First-principles data

Q: What does r2SCAN give for substitutional In on the Zn site in SnZnRh4Sc2 (space group No. 166) (1 in 4)?
A: The cell parameter a is 4.465 Å, the lattice parameter c is 21.89 Å, the average distance from the dopant site to its 8 nearest neighbors is 2.765 Å and the volumetric strain based on volume per atom is 1.327 %.

Task: estimate the r2SCAN result for substitutional Ni on the Cu site (6-fold site) in Cu4PtSr (space group No. 187) (1 in 24).
Answer: cell parameter a 5.240 Å, lattice parameter c 4.083 Å, average distance from the dopant site to its 6 nearest neighbors 2.497 Å and volumetric strain based on volume per atom -0.348 %

Task: estimate the r2SCAN result for GaCu3Sc2 (space group No. 166).
Answer: cell parameter a 5.084 Å and lattice parameter c 12.27 Å

Task: estimate the r2SCAN result for Fe substituting for Mn (site 1 of 2) in Mn4AuC2As (space group P-6m2) (1 in 16).
Answer: cell parameter a 2.988 Å, lattice parameter c 12.18 Å, average distance from the dopant site to its 3 nearest neighbors 2.019 Å and volumetric strain based on volume per atom -0.287 %

Q: What does r2SCAN give for Hf5NbN6 (space group P-6m2)?
A: The cell parameter a is 3.112 Å and the lattice parameter c is 16.38 Å.

Task: estimate the r2SCAN result for CrLaB4 (space group No. 65).
Answer: cell parameter a 7.737 Å, cell length b 9.502 Å, lattice parameter c 3.579 Å, crystallographic density D_x 5.911 g cm⁻³, mean nearest-neighbour distance 1.990 Å and mean bond length at the Cr site for 11-fold coordination 2.318 Å

Task: estimate the r2SCAN result for substitutional Ge on the Si site (next to 9 Ir and 1 Ni) in NiIr3Si2 (space group No. 26) (1 in 8).
Answer: cell parameter a 3.934 Å, cell length b 7.475 Å, lattice parameter c 5.325 Å, average distance from the dopant site to its 10 nearest neighbors 2.619 Å and volumetric strain based on volume per atom 0.887 %

Task: estimate the r2SCAN result for Ag substituting for Cu in LaCuO3 (space group R-3c) (1 in 8).
Answer: cell parameter a 5.536 Å, lattice parameter c 13.23 Å, average distance from the dopant site to its 6 nearest neighbors 2.072 Å and volumetric strain based on volume per atom 2.310 %

Q: What does PBEsol give for substitutional Al on the Zn site in ZnCoIr2 (space group No. 8) (1 in 9)?
A: The cell parameter a is 4.671 Å, the cell length b is 2.698 Å, the lattice parameter c is 8.469 Å, the average distance from the dopant site to its 12 nearest neighbors is 2.673 Å and the volumetric strain based on volume per atom is 0.060 %.

Task: estimate the r2SCAN result for HfTiB4 (space group I-4m2).
Answer: cell parameter a 3.203 Å and lattice parameter c 10.76 Å

As measured, In2Ba2O5 (Ima2) has a = 16.754, b = 6.105, c = 5.973 Å (diffraction, on the paper's own axes).
Task: estimate the r2SCAN result for brownmillerite In2Ba2O5.
Answer: cell parameter a 16.71 Å, cell length b 6.136 Å and lattice parameter c 5.983 Å

Q: What does PBEsol give for substitutional Li on the Cu site in Al4CuTi (space group No. 139) (1 in 4)?
A: The cell parameter a is 6.310 Å, the lattice parameter c is 5.557 Å, the average distance from the dopant site to its 10 nearest neighbors is 2.695 Å and the volumetric strain based on volume per atom is 1.124 %.

Task: estimate the r2SCAN result for S substituting for O (site 3 of 3) in Ba3La4O9 (space group R3) (1 in 18).
Answer: cell parameter a 6.405 Å, lattice parameter c 27.32 Å, average distance from the dopant site to its 4 nearest neighbors 2.981 Å and volumetric strain based on volume per atom 2.341 %

Q: What does r2SCAN give for Ga5IrZr3 (space group No. 157)?
A: The cell parameter a is 6.676 Å and the lattice parameter c is 4.042 Å.

Q: What does r2SCAN give for substitutional Ge on the W site in W2B (space group No. 140) (1 in 16)?
A: The cell parameter a is 5.575 Å, the lattice parameter c is 4.717 Å, the average distance from the dopant site to its 15 nearest neighbors is 2.775 Å and the volumetric strain based on volume per atom is -0.383 %.

Task: estimate the r2SCAN result for substitutional Si on the C site (next to 1 Hf, 2 Nb and 3 Ta) in Nb2Ta2HfC5 (space group No. 12) (1 in 15).
Answer: cell parameter a 10.17 Å, cell length b 4.551 Å, lattice parameter c 7.199 Å, average distance from the dopant site to its 6 nearest neighbors 2.436 Å and volumetric strain based on volume per atom 3.347 %

Q: What does r2SCAN give for Al3Ba2 (space group No. 2)?
A: The cell parameter a is 6.917 Å, the cell length b is 6.918 Å and the lattice parameter c is 7.799 Å.

Task: estimate the r2SCAN result for Sn2GeSi9 (space group P1).
Answer: cell parameter a 3.983 Å, cell length b 6.933 Å and lattice parameter c 10.54 Å

Q: What does r2SCAN give for substitutional Pt on the Ir site in IrY2Si (space group No. 5) (1 in 7)?
A: The cell parameter a is 4.165 Å, the cell length b is 10.58 Å, the lattice parameter c is 3.999 Å, the average distance from the dopant site to its 2 nearest neighbors is 2.535 Å and the volumetric strain based on volume per atom is 0.190 %.

Task: estimate the HSE06 result for an ultrathin sheet of Pb2CaO2Cl2.
Answer: cell parameter a 3.860 Å, cell length b 12.81 Å and thickness excluding van der Waals radii 3.757 Å

Q: What does r2SCAN give for Y6Ge2SbSe3 (space group P-1)?
A: The cell parameter a is 4.174 Å, the cell length b is 8.371 Å and the lattice parameter c is 9.327 Å.

Q: What does r2SCAN give for substitutional Pb on the Sn site (site 2 of 3) in Sn3Si13 (space group No. 6) (1 in 6)?
A: The cell parameter a is 6.932 Å, the cell length b is 3.981 Å, the lattice parameter c is 13.15 Å, the average distance from the dopant site to its 4 nearest neighbors is 2.623 Å and the volumetric strain based on volume per atom is 0.466 %.

Task: estimate the r2SCAN result for Al2GaN2As (space group No. 1).
Answer: cell parameter a 3.393 Å, cell length b 5.568 Å and lattice parameter c 9.208 Å

Experiment gives Cr2NiS4 (C2/m) b = 3.407 Å (286 K, powder neutron diffraction, on the paper's own axes).
Task: estimate the PBEsol result for Cr2NiS4 (space group No. 12).
Answer: cell parameter a 11.85 Å, cell length b 3.330 Å, lattice parameter c 5.755 Å, crystallographic density D_x 4.766 g cm⁻³, mean nearest-neighbour distance 2.305 Å and β (conventional cell) 116.7 degrees

Task: estimate the r2SCAN result for RhAuO2 (space group No. 194).
Answer: cell parameter a 3.096 Å and lattice parameter c 12.24 Å

Q: What does r2SCAN+rVV10 give for Zn2MgO3 (space group No. 38)?
A: The cell parameter a is 4.316 Å, the cell length b is 3.450 Å and the lattice parameter c is 17.89 Å.

Task: estimate the r2SCAN result for substitutional Sb on the Zn site (next to 4 S) in Zn3S2Se (space group No. 157) (5.56% Sb).
Answer: cell parameter a 6.736 Å, lattice parameter c 6.474 Å, average distance from the dopant site to its 4 nearest neighbors 2.746 Å and volumetric strain based on volume per atom 2.898 %

Task: estimate the r2SCAN result for Cu7Ag2 (space group No. 71).
Answer: cell parameter a 2.716 Å, cell length b 3.310 Å, lattice parameter c 25.68 Å, crystallographic density D_x 9.504 g cm⁻³, mean nearest-neighbour distance 2.532 Å and smallest interatomic separation 2.484 Å

Task: estimate the r2SCAN+D3(BJ) result for Sn2S3Te (space group No. 26).
Answer: cell parameter a 3.783 Å, cell length b 6.504 Å, lattice parameter c 12.60 Å, crystallographic density D_x 4.938 g cm⁻³, mean nearest-neighbour distance 2.628 Å and mean interlayer distance 6.302 Å

Q: What does r2SCAN give for substitutional Sn on the Bi site in BiIn4Te2 (space group No. 141) (1 in 4)?
A: The cell parameter a is 9.753 Å, the lattice parameter c is 9.613 Å, the average distance from the dopant site to its 8 nearest neighbors is 3.191 Å and the volumetric strain based on volume per atom is -0.954 %.

Task: estimate the r2SCAN result for Al2La6O (space group No. 225).
Answer: cell parameter a 10.12 Å

Q: What does PBEsol give for Zn substituting for Au (6-fold site) in Au7CuIn2Sb2 (space group Fmmm) (1 in 14)?
A: The cell parameter a is 5.535 Å, the cell length b is 5.587 Å, the lattice parameter c is 33.01 Å, the average distance from the dopant site to its 6 nearest neighbors is 2.753 Å and the volumetric strain based on volume per atom is -0.702 %.